First-principles data

MgCdZnSe$_{3}$ in Imm2 by PET-MAD-S 1.6 (machine-learned potential) => shear modulus (Hill average) 20.46 GPa, Young's modulus (Hill average) 54.25 GPa, Poisson's ratio (Hill average) 0.326, longitudinal speed of sound in a polycrystal 4.104 km/s, transverse speed of sound in a polycrystal 2.086 km/s, elastic Debye temperature 235.4 K
Sr$_{2}$CuZnN in P4/mmm by MACE-MPA-0 (machine-learned potential) => shear modulus (Hill average) 23.64 GPa, Young's modulus (Hill average) 59.80 GPa, elastic constant C11 78.89 GPa, elastic constant C12 12.25 GPa, elastic constant C13 22.13 GPa, elastic constant C33 121.9 GPa
BaSr$_{3}$Au$_{2}$O$_{4}$I$_{2}$ in Cm by GGA-PBEsol => shear modulus (Hill average) 16.73 GPa, Young's modulus (Hill average) 44.87 GPa, highest zone-centre vibration of the computed cell 589.3 cm⁻¹, energy of mixing from Ba2AuO2I and Sr2AuO2I in the R-3m structure 4.876 meV/atom, Poisson's ratio (Hill average) 0.341, longitudinal speed of sound in a polycrystal 3.354 km/s
Cu2CdSiSe2Te2 in Fmm2 by PET-MAD-S 1.6+D3(BJ) (machine-learned potential) => shear modulus (Hill average) 21.93 GPa, Young's modulus (Hill average) 58.53 GPa, Poisson's ratio (Hill average) 0.334, longitudinal speed of sound in a polycrystal 3.923 km/s, transverse speed of sound in a polycrystal 1.957 km/s, elastic Debye temperature 224.6 K
SrMgCu2As2 in P-3m1 by r²SCAN => shear modulus (Hill average) 37.33 GPa, Young's modulus (Hill average) 95.28 GPa, elastic constant C11 173.4 GPa, elastic constant C12 53.90 GPa, elastic constant C13 35.78 GPa, elastic constant C33 85.47 GPa
TaWMo$_{2}$N$_{4}$ in Pmm2 by PET-MAD-S 1.6 (machine-learned potential) => shear modulus (Hill average) 124.7 GPa, Young's modulus (Hill average) 325.1 GPa, Poisson's ratio (Hill average) 0.304, longitudinal speed of sound in a polycrystal 5.978 km/s, transverse speed of sound in a polycrystal 3.175 km/s, elastic Debye temperature 485.7 K
Zr3AuZn2 in P4/mmm by MACE-MPA-0 (machine-learned potential) => shear modulus (Hill average) 29.02 GPa, Young's modulus (Hill average) 79.61 GPa, elastic constant C11 123.0 GPa, elastic constant C12 95.54 GPa, elastic constant C13 99.91 GPa, elastic constant C33 103.6 GPa
CoNiCuAl$_{3}$ in Amm2 by MACE-MPA-0 (machine-learned potential) => shear modulus (Hill average) 54.58 GPa, Young's modulus (Hill average) 144.5 GPa, Poisson's ratio (Hill average) 0.324, longitudinal speed of sound in a polycrystal 6.011 km/s, transverse speed of sound in a polycrystal 3.067 km/s, elastic Debye temperature 440.8 K
Y2Mn3RuSi4 in C222 by MACE-MPA-0 (machine-learned potential) => shear modulus (Hill average) 64.93 GPa, Young's modulus (Hill average) 163.8 GPa, highest zone-centre vibration of the computed cell 373.5 cm⁻¹, energy of mixing from YMn2Si2 and YRu2Si2 in the I4/mmm structure 7.119 meV/atom, Poisson's ratio (Hill average) 0.262, longitudinal speed of sound in a polycrystal 5.936 km/s
LaYCu$_{2}$Si$_{2}$ in P$\bar{3}$m1 by PET-MAD-S 1.6 (machine-learned potential) => shear modulus (Hill average) 45.82 GPa, Young's modulus (Hill average) 115.9 GPa, elastic constant C11 164.7 GPa, elastic constant C12 53.09 GPa, elastic constant C13 53.70 GPa, elastic constant C33 105.4 GPa
CaTl$_{2}$O$_{2}$ in R$\bar{3}$m by rev-vdW-DF2 => shear modulus (Hill average) 20.64 GPa, Young's modulus (Hill average) 52.43 GPa, elastic constant C11 102.4 GPa, elastic constant C12 33.33 GPa, elastic constant C13 17.34 GPa
In$_{4}$AlGaN$_{4}$Sb$_{2}$ in P1 by MACE-MPA-0 (machine-learned potential) => shear modulus (Hill average) 30.22 GPa, Young's modulus (Hill average) 81.00 GPa, Poisson's ratio (Hill average) 0.340, longitudinal speed of sound in a polycrystal 4.419 km/s, transverse speed of sound in a polycrystal 2.175 km/s, elastic Debye temperature 274.8 K
FrAsN$_{2}$ in Fd$\bar{3}$m by PET-MAD-S 1.6 (machine-learned potential) => shear modulus (Hill average) 61.35 GPa, Young's modulus (Hill average) 155.7 GPa, elastic constant C11 156.0 GPa, elastic constant C12 90.70 GPa, elastic constant C44 93.44 GPa, Poisson's ratio (Hill average) 0.269
cubic KTaO$_{3}$, starting from the Pm-3m structure by LDA => shear modulus (Hill average) 134.8 GPa, Young's modulus (Hill average) 335.7 GPa, elastic constant C11 495.6 GPa, elastic constant C12 81.85 GPa, elastic constant C44 100.5 GPa; vs measured: shear modulus = 124 GPa, Young's modulus = 316 GPa, C11 = 393.6 GPa, C12 = 102.7 GPa (cubic perovskite, single crystal, Brillouin scattering), C44 = 109 GPa (cubic, single crystal, 298 K)
RuFeO$_{3}$ in Amm2 by SevenNet-0 (machine-learned potential) (remark: not the ground state; doubtful: it relaxed to a cell whose proportions differ from the given one's by over 8%) => shear modulus (Hill average) 17.45 GPa, Young's modulus (Hill average) 50.00 GPa, Poisson's ratio (Hill average) 0.433, longitudinal speed of sound in a polycrystal 5.261 km/s, transverse speed of sound in a polycrystal 1.812 km/s, elastic Debye temperature 262.2 K
Ti$_{4}$TaPd$_{3}$ in P4/mmm by PET-MAD-S 1.6 (machine-learned potential) => shear modulus (Hill average) 37.61 GPa, Young's modulus (Hill average) 103.9 GPa, elastic constant C11 188.2 GPa, elastic constant C12 99.10 GPa, elastic constant C13 142.6 GPa, elastic constant C33 187.2 GPa
Ta$_{2}$Co$_{2}$Ir$_{3}$Rh in Fmmm by MACE-MPA-0 (machine-learned potential) => shear modulus (Hill average) 164.7 GPa, Young's modulus (Hill average) 421.3 GPa, Poisson's ratio (Hill average) 0.279, longitudinal speed of sound in a polycrystal 5.622 km/s, transverse speed of sound in a polycrystal 3.114 km/s, elastic Debye temperature 426.8 K
RhCu$_{7}$ in Fm$\bar{3}$m by PET-OMat-S (machine-learned potential) => shear modulus (Hill average) 52.89 GPa, Young's modulus (Hill average) 142.4 GPa, elastic constant C11 189.3 GPa, elastic constant C12 137.5 GPa, elastic constant C44 85.03 GPa, Poisson's ratio (Hill average) 0.347
Zn$_{6}$S$_{3}$Se$_{2}$Te in P$\bar{4}$m2 by Stillinger-Weber (force field) => shear modulus (Hill average) 35.20 GPa, Young's modulus (Hill average) 93.32 GPa, elastic constant C11 144.6 GPa, elastic constant C12 58.26 GPa, elastic constant C13 70.47 GPa, elastic constant C33 116.5 GPa
Ba$_{2}$CaSe$_{3}$ in P$\bar{3}$m1 by PET-OMat-S (machine-learned potential) => shear modulus (Hill average) 22.82 GPa, Young's modulus (Hill average) 57.24 GPa, elastic constant C11 65.33 GPa, elastic constant C12 22.50 GPa, elastic constant C13 27.18 GPa, elastic constant C33 64.91 GPa
Ag$_{3}$NbSe$_{2}$Te$_{2}$ in Cmm2 by SevenNet-0 (machine-learned potential) => shear modulus (Hill average) 6.62 GPa, Young's modulus (Hill average) 18.00 GPa, Poisson's ratio (Hill average) 0.360, longitudinal speed of sound in a polycrystal 2.374 km/s, transverse speed of sound in a polycrystal 1.111 km/s, elastic Debye temperature 117.2 K
HfNb$_{4}$ in C2/m by PET-OMat-S (machine-learned potential) => shear modulus (Hill average) 21.78 GPa, Young's modulus (Hill average) 62.22 GPa, Poisson's ratio (Hill average) 0.428, longitudinal speed of sound in a polycrystal 4.254 km/s, transverse speed of sound in a polycrystal 1.505 km/s, elastic Debye temperature 190.8 K
GaPSiTe in P3m1 by PET-OMat-S+D3(BJ) (machine-learned potential) => shear modulus (Hill average) 28.13 GPa, Young's modulus (Hill average) 67.75 GPa, elastic constant C11 118.1 GPa, elastic constant C12 29.80 GPa, elastic constant C13 16.45 GPa, elastic constant C33 37.66 GPa
CrPt$_{2}$ in Immm by PET-OMat-S (machine-learned potential) (remark: not the ground state) => shear modulus (Hill average) 87.89 GPa, Young's modulus (Hill average) 224.1 GPa, Poisson's ratio (Hill average) 0.275, longitudinal speed of sound in a polycrystal 4.093 km/s, transverse speed of sound in a polycrystal 2.280 km/s, elastic Debye temperature 310.2 K